DFT results

YSc<sub>3</sub>B<sub>8</sub> (No. 191), S<sub>B</sub> center (site 1 of 2), 1 in 16 by AM05 (remark: doubtful: it includes the strain energy of another functional's geometry) => substitutional energy 0.16 eV
tetragonal WSi2 (I4/mmm), (100) surface, 6.5 Å film by WC => density of states within about 0.2 eV of the Fermi energy 0.708 states/eV per atom
ordered Sn<sub>0.3</sub>Ge<sub>0.3</sub>Si<sub>0.4</sub> (No. 44), Ga<sub>Si</sub> center (site 1 of 4), 12.5% Ga by GGA-PBE => lattice parameter a 4.168 Å, b-axis lattice constant 4.141 Å, unit-cell parameter c 30.08 Å, average of the 4 shortest interatomic distances from the doping site 2.574 Å, change in average atomic volume 0.672 %
InAlSb2 (R3m), (11-20) surface, 9.1 Å film by SCAN => electron affinity χ 3.95 eV
MnGaGe (No. 129), (100) face, 9.9 Å film by GGA-PBEsol (remark: doubtful: it includes the strain energy of another functional's geometry) => surface energy per unit area 1.39 J/m^2
MnNiCl<sub>2</sub>I<sub>2</sub> (No. 8), sheet, 1 layer by rev-vdW-DF2 => E<sub>form</sub> -0.63 eV/atom
IrPtSi<sub>2</sub> (No. 31), (100) face, 5.3 Å film by LDA => density of states within about 0.4 eV of the Fermi energy 0.429 states/eV per atom
Ta<sub>2</sub>MoN<sub>3</sub> (No. 155) by r²SCAN => calculated energy band gap 0.00 eV
Nb2WMoS8 (Cm) by PBE+D3(BJ) => lattice parameter a 11.87 Å, b-axis lattice constant 3.232 Å, unit-cell parameter c 11.22 Å, density 5.642 g cm⁻³, average nearest-neighbour interatomic distance 2.416 Å, conventional-cell β 99.06 °
KTaO3 (Pm-3m) by RPBE => calculated max. energy gap near E<sub>F</sub> 2.230 eV, calculated energy gap between occupied and unoccupied states 2.230 eV; vs experiment: band gap = 3.6 eV (powder, diffuse reflectance absorption spectroscopy)
In<sub>2</sub>AsN (No. 115) by AM05 => calculated energy band gap 0.00 eV
In3PAs2 (Imm2) by PET-OMAD-S (machine-learned potential) => Debye temperature derived from elastic moduli 248.8 K
NbW<sub>3</sub>SeS<sub>3</sub>Te<sub>4</sub> (No. 6) by optB88-vdW (remark: doubtful) => density of states within about 0.4 eV of the Fermi energy 0.297 states/eV per atom
HfZrSnSe<sub>6</sub> (No. 149), sheet, 3 layers by PET-OMat-S+D3(BJ) (machine-learned potential) => cleavage energy 0.41 J/m^2
ordered Ga<sub>0.75</sub>Al<sub>0.25</sub>As (No. 38), Si<sub>As</sub> center (next to 1 Al and 3 Ga), 25% Si by GGA-PBE => lattice parameter a 4.026 Å, b-axis lattice constant 8.204 Å, unit-cell parameter c 11.51 Å, average of the 4 shortest interatomic distances from the doping site 2.466 Å, change in average atomic volume -0.509 %
4H-SiC by LDA => calculated lowest direct band-gap energy E<sub>dir</sub> 3.315 eV; vs experiment: SiC (cubic, F-43m): smallest direct gap = 6.0 eV (300 K)
ordered Hf<sub>0.5</sub>Zr<sub>0.5</sub>N (No. 123), V<sub>Zr</sub><sup>0</sup> center, 32-atom cell, from the pure elements by GGA-PBE => energy of formation 2.55 eV
gamma-GaSe (R3m), Br substituting for Se (site 2 of 2), under -1.5% of biaxial strain in the (0001) plane, 7.14% Br by PBE+D3(BJ) (remark: doubtful) => M<sub>tot</sub> per cell 0.271 Bohr magnetons, highest spin moment of any atom 0.007 Bohr magnetons
alpha-cristobalite GeO2 (P41212), (001) surface, 5.4 Å film by GGA-PBEsol => electron affinity χ 6.02 eV
TiSnO4 (I-4m2) by LDA => lattice parameter a 3.815 Å, unit-cell parameter c 10.23 Å, density 5.144 g cm⁻³, average nearest-neighbour interatomic distance 1.970 Å, separation of the closest pair of atoms 1.957 Å
Rb<sub>4</sub>PdPtC<sub>4</sub> (No. 12), (010) face, 8.0 Å film by PET-OMat-S (machine-learned potential) => surface energy per unit area 0.29 J/m^2
Ge<sub>2</sub>Si (No. 15), (001) face, 16.2 Å film, hydrogen-capped by HSE06@PBE => calculated energy band gap 1.37 eV
Ga<sub>3</sub>Al<sub>3</sub>P<sub>4</sub>As<sub>2</sub> (No. 25), As<sub>Al</sub><sup>0</sup> center (site 1 of 3), 24-atom cell, from the pure elements by PET-MAD-S 1.6 (machine-learned potential) => energy of formation 2.88 eV
Co<sub>2</sub>NiPtSi<sub>8</sub> (No. 10) by GGA-PBEsol => density of states within about 0.4 eV of the Fermi energy 0.211 states/eV per atom
LuScSbBi (R3m) by GGA-PBE => E<sub>form</sub> -0.84 eV/atom
Li4H8O4Br3Cl (Pm) by GGA-PBEsol => transverse elastic wave velocity in the polycrystal 2.467 km s⁻¹, Debye temperature derived from elastic moduli 357.9 K
YInN2 (P4/mmm) by GGA-PBE => lattice parameter a 3.409 Å, unit-cell parameter c 4.823 Å, density 6.865 g cm⁻³, average nearest-neighbour interatomic distance 2.411 Å, separation of the closest pair of atoms 2.411 Å
AlGa<sub>2</sub>N<sub>3</sub> (No. 44), (100) face, 9.5 Å film by GGA-PBEsol => calculated lowest direct band-gap energy E<sub>dir</sub> 2.072 eV; vs experiment: AlGa2N3 (alloy, P63mc): band gap = 4.09 eV (film, photoluminescence peak)
TiSi, (010) film, about 12 Å thick, with V for the outermost Ti by GGA-PBE => vacuum work function 3.68 eV
FeNiB<sub>2</sub> (No. 11), (010) face, 7.5 Å film by LDA (remark: doubtful) => electron affinity χ 5.42 eV
ordered ZrScIn<sub>0.5</sub>Ga<sub>0.5</sub> (No. 187) by LDA (remark: doubtful) => density of states within about 0.4 eV of the Fermi energy 1.320 states/eV per atom
ordered Hg<sub>0.5</sub>Zn<sub>0.5</sub>S (No. 156), (11-20) face, 4.0 Å film by PET-OMat-S (machine-learned potential) => surface energy per unit area 0.15 J/m^2